Simulation summary

[DFT (LDA)] As2SeTe2 (C2/m, No. 12) (remark: doubtful: it includes the strain energy of another functional's geometry): formation energy per atom = 0.0 eV per atom
[MACE-MPA-0 (machine-learned potential)] CeB5C (P4mm, No. 99) (remark: without LO-TO splitting): highest optical phonon frequency at Γ = 1363 1/cm
[PET-OMAD-S (machine-learned potential)] pentlandite Co9S8, biaxially strained by +2% in the (001) plane: atomic volume = 13 Å³/atom; vs measured: unstrained Co9S8 (Fm-3m): volume = 14.39 Å³/atom (diffraction)
[DFT-PBE] Hf2ZrTi2N5 (Imm2), -0.8% biaxial strain in the (100) plane: electronic DOS in a window of about ±0.2 eV centered on the Fermi energy = 0.390 states/eV per atom, total energy per atom referenced to zero strain = 2.515 meV atom⁻¹, average in-plane stress (tensile positive) = -4.480 GPa
[DFT-r2SCAN] MoHfCN (I-4m2, No. 119): crystal density = 11.13 g/cm³, average nearest-neighbor distance = 2.159 Å, a-axis lattice constant = 4.464 Å, cell length c = 9.000 Å, avg. NN distance at the Mo site (6 neighbors) = 2.245 Å
[DFT-r2SCAN] Ca3GeS (Imma, No. 74): a-axis lattice constant = 7.287 Å, b-axis length = 10.74 Å, cell length c = 7.265 Å, crystal density = 2.628 g/cm³, average nearest-neighbor distance = 2.774 Å, shortest center-to-vertex distance in the Ca coordination polyhedron = 2.703 Å
[PET-MAD-S 1.6+D3(BJ) (machine-learned potential)] indium gallium arsenide InGaAs2 (Amm2, No. 38): atomic volume = 25 Å³/atom
[DFT-PBEsol] InSbTe3 (Cm, No. 8), 0.5 GPa: longest center-to-vertex distance in the In coordination polyhedron = 2.855 Å, volume change = -3.150 %